Simulation summary

Q: What does PBE give for O3-NaRhO2?
A: The V/N is 11.1 Å3/atom.
As measured, it has a volume of 10.75 Å³/atom (diffraction).

Task: estimate the LDA result for trigonal YScN2 in P3m1 (remark: without LO-TO splitting).
Answer: highest-frequency Γ mode without LO–TO splitting 565 cm^-1

Q: What does GFN1-xTB (tight binding) give for trigonal ordered In0.5Al0.5P in P3m1 ((0001) in-plane biaxial strain of -1.5%)?
A: The total energy per atom referenced to zero strain is 4.752 meV atom⁻¹ and the mean in-plane stress σ∥ (positive = tensile) is -2.179 GPa.

Q: What does PBE+D4 give for fcc Ca (+2% biaxial strain in (111), no Poisson relaxation)?
A: The ρ0λ along c is 12.39 10⁻¹⁶ Ω m².

Q: What does GW (G₀W₀@PBE) give for trigonal ordered Ge0.25Si0.75 in P3m1?
A: The computed E_gap is 0.85 eV.

Q: What does PBEsol give for ZnTe in F-43m?
A: The theoretical density is 5.747 g/cc, the ⟨dNN⟩ is 2.626 Å, the unit cell dimension a is 6.064 Å and the mean bond length between the Zn site and its 4 nearest neighbours is 2.626 Å.
As measured, it has a density of 5.636 g/cm³ (zincblende) and a = 6.089 Å.

Task: estimate the LDA result for cubic ordered YSe0.75S0.25 in Pm-3m.
Answer: V/N 21.9 Å3/atom

Q: What does r²SCAN give for CaF2-type NiSi2?
A: The average DOS within approximately ±0.2 eV of the Fermi level is 0.272 states/eV per atom, the average Fermi velocity is 6.643 10⁵ m/s, the unscreened plasma energy averaged over polarisation directions is 5.321 eV and the bulk resistivity × MFP, directional mean is 13.93 10⁻¹⁶ Ω m².
As measured, it has a plasma energy of 4.6 eV.